PET-OMat-S+D3(BJ) (machine-learned potential) run on MgVPO2F8 (space group Cm) (remark: doubtful: the cell is unstable against strain in DFT) finished: G_Hill = 14.08 GPa, Hill-averaged Young's modulus = 35.15 GPa, Poisson's ratio (Voigt–Reuss–Hill average) = 0.248
PBEsol+DMFT run on RhAg4 (space group I4/m), +2.4% uniaxial strain along [001] finished: maximum dynamically screened moment of a d shell in the paramagnetic state = 0.179 Bohr magnetons, largest equal-time local magnetic moment of any d shell = 1.138 Bohr magnetons, effective mass enhancement = 1.260
r2SCAN meta-GGA run on ordered Mg0.5Zn0.5Se0.5Te0.5 (space group #160), (0001) plane strained biaxially by +1.6% finished: computed min. direct gap = 2.143 eV
DFT (PBEsol) run on CaYTiPt2 (space group #119) finished: bulk modulus = 98 GPa
evGW@r2SCAN run on Al3SbAs2 (space group #119) finished: computed band gap Eg = 2.09 eV
DFT (PBEsol) run on AgAuZnCl4 (space group I-4) finished: heat of formation = -0.57 eV per atom
DFT (PBEsol) run on ZnTaVO6 (space group P1), +2% biaxial strain in the (001) plane finished: cell parameter a = 3.813 angstrom, unit-cell edge length b = 5.425 angstrom, unit-cell edge length c = 6.768 angstrom, calculated density = 4.933 g cm⁻³, average nearest-neighbour interatomic distance = 1.796 angstrom, shortest bond length from Zn to its first coordination sphere = 1.897 angstrom
MACE-MPA-0 (machine-learned potential) run on BaBePH (space group P3m1) finished: G_Hill = 34.19 GPa, Hill-averaged Young's modulus = 83.28 GPa, C11 = 108.0 GPa, C12 = 37.28 GPa, C13 = 26.75 GPa, C33 = 63.65 GPa
vdW-DF-cx run on LuCuSi (space group #194) (remark: doubtful: it includes the strain energy of another functional's geometry) finished: heat of formation = -0.65 eV per atom
DFT (PBEsol) run on W3Al4 (space group #139) finished: DOS within ~0.2 eV of EF = 0.663 states/eV per atom, G_Hill = 81.18 GPa, Hill-averaged Young's modulus = 211.1 GPa, C11 = 224.2 GPa, C12 = 169.0 GPa, C13 = 130.3 GPa
PET-OMat-S (machine-learned potential) run on ZrNbC2 (space group #160) finished: C44 = 60.32 GPa, Poisson's ratio (Voigt–Reuss–Hill average) = 0.303, longitudinal wave speed cL in a polycrystal = 7.346 km s⁻¹, speed of sound (shear waves, polycrystal) = 3.907 km s⁻¹, Debye temperature ΘD from the average sound velocity = 559.7 K
rVV10 run on hexagonal La2O3, under biaxial strain of +2.4% in the (10-10) plane, other dimensions fixed finished: computed band gap Eg = 3.66 eV; vs lab value: unstrained La2O3 (P-3m1): band gap 5.4 eV
DFT (PBEsol) run on Zn2HgSe2Te (space group #8) (remark: doubtful: it relaxed to a cell whose proportions differ from the given one's by over 8%) finished: G_Hill = 19.34 GPa, Hill-averaged Young's modulus = 51.69 GPa, C11 = 79.03 GPa, C12 = 36.67 GPa, C13 = 36.30 GPa, C33 = 100.4 GPa
DFT (PBEsol) run on Ge5SnN8 (space group R-3m) finished: V/N = 10.5 Å³ per atom
r2SCAN meta-GGA run on NaNO2 (space group #44) finished: heat of formation = -0.96 eV per atom; vs lab value: formation enthalpy -359 kJ/mol (rhombic, 298 K)
optB88-vdW run on TiCu2 (space group #191) finished: DOS within ~0.4 eV of EF = 0.757 states/eV per atom
r2SCAN meta-GGA run on LaFe2Ge2 (space group #139), uniaxially strained by -0.8% along [100] finished: unit-cell edge length c = 10.13 angstrom, calculated density = 7.679 g cm⁻³, average nearest-neighbour interatomic distance = 2.503 angstrom, shortest bond length from Fe to its first coordination sphere = 2.317 angstrom, longest Fe–X distance (X = first-shell neighbor) = 2.325 angstrom, mean transverse strain ε_trans = 0.259 %; vs lab value: unstrained LaFe2Ge2 (CeAl2Ga2 type, I4/mmm): a = 4.11, c = 10.581 Å
r2SCAN meta-GGA run on Ti2VCu (space group #131), keeping the Ti2VAu lattice finished: DOS within ~0.2 eV of EF = 0.946 states/eV per atom
HSE12s run on AuCu (space group #51) finished: computed band gap Eg = 0.00 eV
PET-MAD-S 1.6 (machine-learned potential) run on Cu3ScAl2O6 (space group #12) finished: V/N = 10.8 Å³ per atom
MACE-MPA-0 (machine-learned potential) run on Sr2AuP (space group R-3m) finished: G_Hill = 16.35 GPa, Hill-averaged Young's modulus = 42.52 GPa, C11 = 71.06 GPa, C12 = 25.57 GPa, C13 = 25.95 GPa, C33 = 38.15 GPa
DFT (PBEsol) run on Sc2SbBi (space group #194), (0001) plane strained biaxially by +0.5% finished: DOS within ~0.2 eV of EF = 0.237 states/eV per atom, strain energy per atom = 0.406 meV/atom, mean in-plane stress σ∥ (positive = tensile) = 0.486 GPa
DFT (PBEsol) run on Tl2InH3F6 (space group #12) finished: heat of formation = -1.68 eV per atom
r2SCANh run on Al3B2As5 (space group #160) finished: computed min. direct gap = 1.287 eV
PET-OMAD-S (machine-learned potential) run on In4NP2As (space group Pmm2) finished: Debye temperature ΘD from the average sound velocity = 277.9 K
r2SCAN meta-GGA run on Be2PN3 (space group #36) finished: harmonic average of the effective mass of holes over crystal directions = 0.963 m0
MS2 run on ordered Cd0.5Zn0.5S0.25Se0.75 (space group #156) finished: computed min. direct gap = 1.207 eV
PET-OMat-S (machine-learned potential) run on Mn3Si4 (space group #139) finished: bulk modulus = 222 GPa
HSE06 hybrid DFT run on TiFeCoGa (space group #216) finished: computed band gap Eg = 1.04 eV
MACE-MPA-0+D3(BJ) (machine-learned potential) run on CaLa2TiO6 (space group #12) (remark: without LO-TO splitting) finished: maximum zone-center phonon frequency (no LO-TO splitting) = 683 cm⁻¹
r2SCAN meta-GGA run on Ca2GeO4 (space group #40) finished: V/N = 13.3 Å³ per atom; vs lab value: Ca2GeO4 (Pnma): volume 14.46 Å³/atom (295 K, diffraction)
LDA+SOC run on Ti4BN3 (space group Pm-3m) finished: DOS within ~0.2 eV of EF = 0.370 states/eV per atom